compound & space group & method & remark & cell volume per atom [Å³/atom] & experiment \\
\hline
In2Ga2Te3S & Fmm2 & PBEsol & - & 27.1 & - \\
Rh2O3(II)-type Fe2O3 & - & PBEsol & doubtful & 8.2 & Fe2O3 (R-3c): volume 10.06 Å³/atom (diffraction) \\
Ga4Al3N7 & Imm2 & PBEsol & - & 11.0 & - \\
RbNbO3 & R3m & r2SCAN & - & 13.7 & RbNbO3 (P-1): volume 17.24 Å³/atom (diffraction) \\
CdV2O6 & Amm2 & PET-OMAD-S+D3(BJ) (machine-learned potential) & - & 16.7 & CdV2O6 (C2/m): volume 12.01 Å³/atom (diffraction) \\
Ti5Re3 & Pmm2 & PBEsol & - & 15.3 & - \\
Ga3AlN2As2 & Cm & PBEsol & - & 16.3 & - \\
SrCuSF & P4/nmm & PBEsol & - & 16.2 & volume 16.94 Å³/atom (diffraction) \\
MgGa2GeN4 & I-42m & r2SCAN & - & 11.5 & - \\
HfRuFeGa & F-43m & SevenNet-l3i5 (machine-learned potential) & - & 14.7 & - \\
BaSrCuSi2O7 & P2_1 & HSE06 & - & 14.6 & - \\
SrMg5Te6 & C2/m & PBEsol & - & 27.5 & - \\
ZrAu & P4/mmm & SCAN+rVV10 & - & 19.1 & - \\
La2Co2PbGe3Si2 & C2 & HSE06 & - & 18.9 & - \\
RbScTe2 & R-3m & r2SCAN & - & 34.3 & - \\
Ba3STeSe & P2/m & r2SCAN & - & 37.8 & - \\
BaSr3Sb2O & I4mm & HSE06 & - & 32.0 & - \\
In5N2PAs2 & R3m & PBEsol & - & 22.1 & - \\
CrRh3 & Pm-3m & PBEsol & - & 13.1 & - \\
SrSnS2 & P2_1/m & r²SCAN+D3(BJ)-ATM & - & 26.3 & - \\
SnGe2SiS8 & P-4 & MACE-MPA-0+D3(BJ) (machine-learned potential) & - & 23.5 & - \\
ordered Si1.5Ge0.5C & Pmn2_1 & PET-MAD-S 1.6 (machine-learned potential) & - & 13.0 & - \\
Mn2Pd3AgAu5 & Cm & r2SCAN & - & 16.3 & - \\
LaRu2SiP & Fmm2 & PBEsol & - & 16.9 & - \\
Ba3Cu6SiGe2 & C2/m & HSE06 & - & 22.2 & - \\
WIr2Al & P4/mmm & PBEsol & - & 14.0 & - \\
delta′-NbN & - & r2SCAN & - & 10.7 & volume 10.55 Å³/atom (diffraction) \\
CuZn3Ga & Cmcm & PBEsol & - & 14.1 & - \\
La4AsN3 & Pm-3m & PBEsol & - & 21.0 & - \\
AgAu3Sn4Sb4 & P-43m & MACE-MPA-0 (machine-learned potential) & - & 27.1 & - \\
Ta4MoWCo10 & Fmmm & MS-B86bl & - & 12.5 & - \\
SrMgAu2Ge2 & P-3m1 & PET-MAD-S 1.6 (machine-learned potential) & - & 21.2 & - \\